Calculated properties

* CuZrWO6 (P42nm), +1% biaxial strain in the (110) plane: PET-OMat-S (machine-learned potential) volume 12.2 Å³ per atom
* SnSi3C2Ge2 (Cmm2), at 5 GPa: PW91 density of states within about 0.2 eV of the Fermi level 0.195 states/eV per atom
* AlInSc6N8 (Pmmm), -0.75% uniaxial deformation along [100]: PET-OMat-S+D3(BJ) (machine-learned potential) volume 11.0 Å³ per atom
* Ba2YTaF12 (C222): DFT (LDA) calculated band gap 4.45 eV
* GeTi3O8 (P312): DFT (LDA) volume 23.0 Å³ per atom
* K6NbSbSe8 (R3): DFT (r2SCAN) energy of formation -1.18 eV per atom
* CuAu-type BiLi, 1 GPa: DFT (PBEsol) volume 22.5 Å³ per atom
* pyrite-type PdSe2, biaxial ε∥ = -0.75%, (110) plane: TPSS density of states within about 0.4 eV of the Fermi level 0.583 states/eV per atom
* TiPbO3 (Pm-3m), lattice fixed to that of PbZrO3: optB88-vdW bulk modulus 80 GPa [lab value: unstrained TiPbO3 (tetragonal perovskite, P4mm): bulk modulus = 85.7 GPa (X-ray diffraction)]
* Ti8C5 (R-3m): SCAN density of states within about 0.4 eV of the Fermi level 0.462 states/eV per atom
* L12 Ir3Ta: DFT (PBE) volume 15.1 Å³ per atom [lab value: volume = 14.67 Å³/atom (diffraction)]
* MoRuN2 (P-3m1): PET-OMat-S (machine-learned potential) volume 9.9 Å³ per atom
* NiPtCoAl (Pmmm): DFT (PBEsol) volume 12.3 Å³ per atom
* CuMgO2 (R-3m): LDA (VWN) density of states within about 0.2 eV of the Fermi level 1.361 states/eV per atom, mean Fermi velocity 1.327 10⁵ m/s, largest spin moment on one atom 0.000 μB
* ordered Sb2S1.5Se1.5, freestanding sheet, biaxial in-plane strain ε = +2%: hybrid DFT (HSE06) (remark: doubtful) electron affinity 4.64 eV
* Ni (Fm-3m): DFT (LDA) density of states within about 0.2 eV of the Fermi level 1.603 states/eV per atom, mean Fermi velocity 2.949 10⁵ m/s, spin polarisation near the Fermi level -79.20 %, largest spin moment on one atom 0.638 μB [lab value: ordered moment = 0.6 μB (fcc, for Ni, 0 K, neutron diffraction)]
* WSnO5 (I4mm): rSCAN calculated band gap 2.62 eV
* Li6O2ClBr (P4/mmm), +2% (001) biaxial strain, out-of-plane dimension fixed: DFT (LDA) lowest optical phonon at the zone centre (negative if imaginary) 107.2 cm⁻¹
* SnCdGe2O7 (C2), biaxial ε∥ = -0.8%, (001) plane: DFT (r2SCAN) mean electron mass 0.27 electron masses
* K2CO3 (P21/c): HSE06@PBE calculated band gap 5.83 eV
* Sn3ZrSr4O12 (Pmmm), 2 GPa: DFT (r2SCAN) lattice constant a 4.082 Å, lattice constant b 5.752 Å, lattice constant c 11.51 Å, density 6.085 g/cm³, mean distance to the nearest neighbour 2.192 Å, mean distance from the Sn site to its 6 nearest neighbours 2.030 Å
* S (P3121): SevenNet-0 (machine-learned potential) (remark: doubtful: it relaxed to a cell whose proportions differ from the given one's by over 8%) volume 31.4 Å³ per atom [lab value: S (Fddd): volume = 25.52 Å³/atom (diffraction)]
* Zn5S4Se (Imm2): DFT (PBEsol) energy of formation -0.78 eV per atom
* MnPdRb3O4 (Cmcm): PBE+U volume 20.1 Å³ per atom